Computed values

| crystal | space group | functional | remark | result | observed |
|---|---|---|---|---|---|
| SmMg2Pt2Sb3 | P3m1 | r2SCAN meta-GGA | 4f moments left out | magnetization M 0.00 Bohr magnetons per atom | - |
| Ni3SbO6 | P1 | r2SCAN+U | - | computed direct gap E_g^dir 0.54 eV | - |
| Co3MnF12 | P-1 | HSE06 hybrid DFT | - | magnetization M 0.00 Bohr magnetons per atom | - |
| K3AgCr2O8 | P-3m1 | r2SCAN+rVV10 | - | magnetization M 0.00 Bohr magnetons per atom | - |
| LaGd2Au2 | Pbam | r2SCAN meta-GGA | - | mass per unit volume 10.40 g/cm³; decomposition energy (negative if stable) 46 meV/atom; cohesive energy (E_coh) 4.45 eV per atom; DOS(E_F) 0.90 per eV per atom | - |
| BeMnI | P-3m1 | r2SCAN+rVV10 | - | mass per unit volume 5.22 g/cm³; decomposition energy (negative if stable) 390 meV/atom; cohesive energy (E_coh) 3.07 eV per atom; DOS(E_F) 0.41 per eV per atom | - |
| TbPtSi | Pnma | DFT (PBE) | - | atomic volume 19.0 Å³/atom | volume 18.48 Å³/atom (diffraction) |
| TiNbV | Fmm2 | r2SCAN meta-GGA | - | magnetization M 0.00 Bohr magnetons per atom | - |